PBE run on orthorhombic TiNiSi in Pnma finished: net spin moment = 0.0 μ_B/atom
PBE+U run on Cs4Mn3ZnF12 in R-3m finished: net spin moment = 0.2 μ_B/atom
PBEsol run on Ru4Ge3Si in R3, +2% biaxial strain in the (0001) plane finished: E_strain = 13.09 meV/atom, average in-plane stress (tensile positive) = 7.766 GPa
PBE run on tetragonal CsMnAs in P4/nmm finished: atomic volume = 37 Å³ per atom
PBE run on alpha-cesium antimony chloride in P321 finished: CBM effective mass = 1.06 m₀
PBE run on tetragonal Ba2PbSn3O9 in P4/mmm, P = 7.5 GPa finished: CBM effective mass = 0.22 m₀
PBE run on orthorhombic LuSc2N3 in Immm, uniaxial [001] strain of +0.8% (remark: without LO-TO splitting) finished: highest Γ-point phonon frequency = 537 1/cm
PBE run on high-temperature clinoenstatite (magnesium metasilicate) in C2/c, uniaxial [100] strain of +1% finished: atomic volume = 11 Å³ per atom; vs experiment: unstrained MgSiO3 (Pbca): volume = 10.39 Å³/atom (diffraction)